Q: What does PET-OMat-S (machine-learned potential) give for TaMnIrNi [Pmmm]?
A: The volume is 13.8 Å³/atom.

Q: What does HSE06 hybrid DFT give for Cu2CdGeS4 [Pmn21] (under 12 GPa pressure)?
A: The volume is 17.7 Å³/atom.
Experimentally, Cu2CdGeS4 (Pmn21) at ambient pressure has a volume of 19.85 Å³/atom (diffraction).

Task: estimate the PET-MAD-S 1.6 (machine-learned potential) result for Ga2Al2N3P [R3m] (+0.5% biaxial strain in the (0001) plane).
Answer: volume 12.8 Å³/atom

Q: What does PET-OMAD-S (machine-learned potential) give for CoPSe [P21/c] (at 6 GPa)?
A: The volume is 13.9 Å³/atom.

Task: estimate the DFT (PBEsol) result for FeNiTi2O6 [R3].
Answer: volume 10.0 Å³/atom

Q: What does DFT (PBEsol) give for Bi2TeO6 [Cmce] (under uniaxial strain of +1% in the [010] direction)?
A: The volume is 13.5 Å³/atom.

Q: What does DFT (PBEsol) give for LaY3Si4 [Amm2] (Amm2 chemical order, 50% hetero-pairs)?
A: The volume is 22.1 Å³/atom.

Q: What does PET-OMat-S (machine-learned potential) give for Ta7Ru [I4/mmm]?
A: The volume is 17.6 Å³/atom.

Q: What does PET-MAD-S 1.6 (machine-learned potential) give for La4Zn2In [R-3m]?
A: The volume is 28.8 Å³/atom.

Task: estimate the r²SCAN+rVV10 result for Pd2S3 [R-3m].
Answer: volume 17.3 Å³/atom

Q: What does GFN1-xTB (tight binding) give for CuIr7 [Fm-3m]?
A: The volume is 15.0 Å³/atom.

Q: What does r2SCAN meta-GGA give for Rb4HfTe4 [I-42m]?
A: The volume is 59.2 Å³/atom.

Q: What does HSE06 hybrid DFT give for BAl2Sb2As [P3m1]?
A: The volume is 23.9 Å³/atom.

Task: estimate the DFT (PBEsol) result for UAsS [I4/mmm].
Answer: volume 19.1 Å³/atom
Measurements on UAsS (P4/nmm) find a volume of 20.41 Å³/atom (diffraction).

Q: What does MACE-MPA-0 (machine-learned potential) give for Fe2Ir5 [Immm] (remark: not the ground state)?
A: The volume is 13.8 Å³/atom.

Q: What does PET-MAD-S 1.6 (machine-learned potential) give for NaClF [I4/mmm] (-1.6% (110) biaxial strain)?
A: The volume is 16.7 Å³/atom.